Computed values

Calculations on MgCdS2 (P3m1) (-1% biaxial strain in the (10-10) plane) with B3PW91 yield a calculated smallest direct gap of 3.363 eV.

With GLLB-SC, we obtain for monoclinic C20H14S2 (P21/c) (at a pressure of 4 GPa) a calculated smallest direct gap of 1.387 eV.

Calculations on rock-salt ZnO (Fm-3m) (+1.5% uniaxial strain along [001], other dimensions held) with sX-LDA yield a calculated smallest direct gap of 3.619 eV. When unstrained ZnO (P63mc) is measured, the band gap is 3.44 eV (0 K).

Calculations on trigonal Cd6Mg2S5Se3 (P3m1) (cell parameters taken from Mg2Zn6S5Se3) with r2SCANh yield a calculated smallest direct gap of 2.233 eV.

With HSE, we obtain for Al4ZrGeO10 (Amm2) a calculated smallest direct gap of 5.846 eV and a hole mass (harmonic mean over directions) of 1.299 m_e.

With N12-SX, we obtain for orthorhombic Ag2S4SnSr (I222) (ε_[010] = -1.6%, uniaxial) a calculated smallest direct gap of 1.869 eV.

Calculations on SrGa2AsPO7 (R3) (on the lattice of CaGa2AsPO7) with sX-LDA yield a calculated smallest direct gap of 4.652 eV.

Calculations on orthorhombic Al2As3In2P (Cmm2) (ε_biax = -3% in the (001) plane) with HSE yield a calculated smallest direct gap of 1.691 eV, an energy relative to the unstrained cell of 15.46 meV/atom and a mean in-plane stress, positive in tension of -3.425 GPa.

With vdW-DF-cx, we obtain for tetragonal F4O5Pb3Ti2 (I4/mmm) (at a pressure of 8 GPa) a calculated smallest direct gap of 2.087 eV.

With GGA-PBEsol, we obtain for tetragonal AgBaO4P (P-42c) a calculated smallest direct gap of 2.481 eV.

Calculations on hexagonal AuO2Rh (P63/mmc) with HSE yield a calculated smallest direct gap of 2.754 eV.

With mTASK, we obtain for tetragonal CdCu2O4 (I41/a) (ε_biax = +3% in the (001) plane, all other strains zero) a calculated smallest direct gap of 0.749 eV.

With DD-r2SCANH, we obtain for orthorhombic Ge2H6O2S (Cmcm) (ε_[010] = -1.5%, uniaxial) a calculated smallest direct gap of 5.968 eV.

With r2SCAN+D3(BJ), we obtain for monoclinic C5H8NO3PS (P21/c) a calculated smallest direct gap of 2.700 eV.

Calculations on triclinic F2O2Pd (P-1) (ε_biax = +2.4% in the (100) plane) with B3PW91 yield a calculated smallest direct gap of 2.442 eV.

With GGA-PBEsol, we obtain for Ga2CS (P-4m2) a calculated smallest direct gap of 1.683 eV.

Calculations on orthorhombic As2In3P (Imm2) (ε_biax = -0.8% in the (001) plane) with HSE yield a calculated smallest direct gap of 0.702 eV. Experimentally, unstrained As2In3P (alloy, F-43m) has a band gap of 0.7 eV (0 K, transmission edge and photoluminescence).

With HSE, we obtain for hexagonal GeO2 a calculated smallest direct gap of 5.633 eV. Experimentally, it has a band gap of 6.6 eV (hexagonal, quartz type).

Calculations on orthorhombic Cu2GeTe4Zn (Ama2) (ε_[010] = +1.5%, uniaxial) with HSE yield a calculated smallest direct gap of 0.340 eV.

With HSE, we obtain for CaPbTeO6 (P312) (on the lattice of SrPbTeO6) a calculated smallest direct gap of 3.385 eV.

With AK13, we obtain for MgCd2ZnTe4 (R3m) (-2.25% biaxial strain in the (0001) plane) a calculated smallest direct gap of 1.943 eV.

Calculations on monoclinic Ca3MgO12 (C2) with r2SCAN0 yield a calculated smallest direct gap of 6.012 eV and a median energy of the optical transitions of 13.80 eV.

Calculations on rhombohedral Al5As3Ga2P4 (R3m) with MGGAC yield a calculated smallest direct gap of 2.926 eV.

Calculations on orthorhombic AlGeO5Y (Pbam) (ε_biax = +4.5% in the (010) plane, all other strains zero) with HSE yield a calculated smallest direct gap of 5.303 eV.

With HSE, we obtain for tetragonal FNbO3Tl2 (I4mm) (ε_[100] = -0.5%, uniaxial) a calculated smallest direct gap of 3.597 eV.

Calculations on monoclinic Cl6InSc (C2) with HSE06+D3 yield a calculated smallest direct gap of 4.966 eV, a shear modulus (Hill average) of 6.37 GPa, a Young's modulus (Hill average) of 16.47 GPa and a Poisson's ratio (Hill average) of 0.293.

Calculations on orthorhombic B2NP (Amm2) with HSE12s yield a calculated smallest direct gap of 1.885 eV and a median energy of the optical transitions of 4.765 eV.

Calculations on orthorhombic O4SiTi (Cmmm) (cell parameters taken from GeSiO4) with QSGW yield a calculated smallest direct gap of 3.958 eV.

With TASK, we obtain for monoclinic La2O6ScY (P21/c) a calculated smallest direct gap of 5.570 eV.

Calculations on W2SO5 (P4mm) (+2.4% shear strain between [001] and [110]) with HSE12 yield a calculated smallest direct gap of 2.208 eV.

With DFT-LDA, we obtain for epsilon-FeSi (P213) (remark: doubtful: the gap is so narrow that the bands may be crossed or inverted) a calculated smallest direct gap of 0.150 eV. Experiment gives it a smallest direct gap of 0.07 eV (cubic FeSi (B20), single crystal, 7 K, spectroscopic ellipsometry).

Calculations on triclinic C10H16N2O8Pd (P1) (at a pressure of 1 GPa) with OFR2 yield a calculated smallest direct gap of 2.580 eV.